Simulation summary

crystal & space group & system & method & remark & cell volume per atom [A^3/atom] & experiment \\
\hline
Sr3TiRuO7 & No. 107 & -1.5% (110) biaxial strain & PBEsol & - & 12 & - \\
hexagonal FeTe & P63/mmc & - & PBE & doubtful & 17 & volume = 17.67 Å³/atom (diffraction) \\
Cs2InAuBr6 & No. 225 & - & PBE & - & 35 & - \\
In2AlAs2Sb & No. 156 & -1.6% (0001) biaxial strain & PBEsol & - & 28 & - \\
RbO3Cl & P21/m & - & SevenNet-l3i5 (machine-learned potential) & - & 21 & RbO3Cl (R3m): volume = 17.51 Å³/atom (diffraction) \\
Hf2TiO6 & Immm & at 8 GPa & PBE & - & 10 & - \\
NbCu & No. 166 & - & PBEsol & - & 15 & - \\
TaW3S8 & No. 25 & at a pressure of 2 GPa & GFN1-xTB (tight binding) & - & 16 & - \\
HfNb3N4 & P-6m2 & - & PBEsol & - & 11 & - \\
rock-salt ZnO & Fm-3m & - & LDA & - & 9 & ZnO (P63mc): volume = 11.80 Å³/atom (diffraction) \\
Cs2Ga2SO3 & No. 166 & - & PW91 & - & 23 & - \\
Al2ScInN4 & No. 160 & - & PBE & - & 10 & - \\
Ru9Rh & No. 187 & -2% (0001) biaxial strain & SevenNet-0 (machine-learned potential) & - & 14 & - \\
fcc Au & - & - & PBEsol & - & 17 & volume = 16.88 Å³/atom (293 K, diffraction) \\
Mn3Ni3Sn2 & No. 99 & - & PET-OMat-S (machine-learned potential) & - & 14 & - \\
ZrPdSi2 & No. 31 & ε_[001] = +2%, uniaxial & PET-MAD-S 1.6 (machine-learned potential) & - & 16 & - \\
W3FeB8 & No. 156 & - & SevenNet-l3i5 (machine-learned potential) & - & 9 & - \\
BaCrSb2 & No. 139 & ε_[001] = +0.75%, uniaxial & PET-OMat-S (machine-learned potential) & - & 31 & - \\
Cu6Al5 & No. 15 & +2% (001) biaxial strain & PBEsol & - & 14 & - \\
TiSiC2 & No. 186 & -1.5% (0001) biaxial strain & PET-OMAD-S (machine-learned potential) & - & 11 & - \\
ordered RuGe0.5Si0.5 & No. 4 & ε_[001] = +0.8%, uniaxial & PET-OMAD-S (machine-learned potential) & - & 13 & - \\
GaAl2As3 & No. 156 & - & PBE & - & 24 & - \\
MgCoO2 & R-3m & at 2 GPa & PBEsol & - & 9 & - \\
SrAl2Si2 & No. 164 & at a pressure of 3 GPa & r2SCAN & - & 22 & - \\
4H-SiC & P63mc & at 4 GPa & PBE & - & 10 & SiC (R3m) at ambient pressure: volume = 10.33 Å³/atom (diffraction) \\
wurtzite GaN & P63mc & - & LAK & - & 12 & volume = 11.52 Å³/atom (diffraction) \\
NbTi3O8 & No. 21 & - & PBEsol & - & 12 & - \\
ZrGeO4 & I-4m2 & at 2 GPa & PBEsol & - & 12 & ZrGeO4 (I41/a) at ambient pressure: volume = 10.41 Å³/atom (diffraction) \\
AgIn & P3m1 & +0.8% biaxial strain in the (0001) plane & r2SCAN & - & 21 & - \\
GaAl2N3 & No. 186 & - & SevenNet-l3i5 (machine-learned potential) & - & 11 & - \\
ordered Hg0.5Zn0.5S & No. 156 & ε_[0001] = -1.6%, uniaxial & Stillinger-Weber (force field) & - & 22 & - \\
Pb2FeNbO6 & No. 123 & -1.2% (001) biaxial strain & PBE & not the ground state & 13 & - \\